Simulation summary

## zircon-type scandium orthovanadate, Ca-on-vanadium substitution, 1 in 8
HSE03 results
remark: doubtful: the cell isn't fully relaxed
theoretical largest gap near EF: 2.083 eV
theoretical HOMO-LUMO gap: 2.083 eV
M_tot per cell: 3 μ_B
maximum local spin moment: 0.855 μ_B
lab value: undoped ScVO4 (I41/amd): optical gap 3.49 eV (77 K, lowest band of the luminescence excitation spectrum)